First-principles data

When BeZn3SeTe3 (R3m) is calculated with PBEsol, the atomic volume is 25.2 Å^3/atom.

When rhombohedral GaLaO3 (R-3c) (under uniaxial strain of +2.4% in the [1-100] direction) is calculated with r²SCAN, the atomic volume is 11.9 Å^3/atom. Experimentally, unstrained GaLaO3 (R-3c) has a volume of 11.91 Å³/atom (diffraction).

We ran PBEsol on CdSnCl6 (R-3) and found that its atomic volume is 24.5 Å^3/atom.

When rutile SnO2 (biaxial ε_∥ = +1.5%, (100) plane) is calculated with r²SCAN, the atomic volume is 12.2 Å^3/atom. Experimentally, unstrained SnO2 (P42/mnm) has a volume of 11.92 Å³/atom (diffraction).

When cubic magnesium hafnium carbide (MgHf3C4) (Pm-3m) is calculated with SCAN, the atomic volume is 12.2 Å^3/atom.

We ran HISS+SOC on cubic InBa2AsO6 (Fm-3m) and found that its atomic volume is 12.8 Å^3/atom.

We ran PBEsol on MgLaAgP2 (Cm) and found that its atomic volume is 21.3 Å^3/atom.

When CaZr2TeO8 (Cmmm) (-3% biaxial strain in the (001) plane) is calculated with HSEsol, the atomic volume is 12.0 Å^3/atom.

When tetragonal hafnium scandium gallium antimonide (HfSc3Ga4Sb4) (I4mm) is calculated with HISS, the atomic volume is 21.9 Å^3/atom.

When trigonal ordered AlP0.5As0.5 (P3m1) (under an applied pressure of 1 GPa) is calculated with PBEsol, the atomic volume is 21.4 Å^3/atom.

When RbCdIrBr4Cl2 (C2) (+3.6% biaxial strain in the (100) plane) is calculated with MACE-MPA-0+D3(BJ) (machine-learned potential), the atomic volume is 33.4 Å^3/atom.

We ran HSE06 on cubic ordered Ba0.5Sr0.5Al2 (F-43m) and found that its atomic volume is 24.6 Å^3/atom.

We ran r2SCAN+SOC on tetragonal Ru-Cu-Zn compound RuCuZn2 (P4/mmm) and found that its atomic volume is 12.9 Å^3/atom.

We ran LDA on Mg4Bi2O (I4/mmm) and found that its atomic volume is 19.5 Å^3/atom.

We ran PET-OMat-S (machine-learned potential) on rhombohedral vanadium molybdenum antimonide (V3Mo3Sb2) (R32) and found that its atomic volume is 15.8 Å^3/atom.

When tetragonal ordered CdS0.5Se0.5 (I-42d) is calculated with N12, the atomic volume is 26.5 Å^3/atom.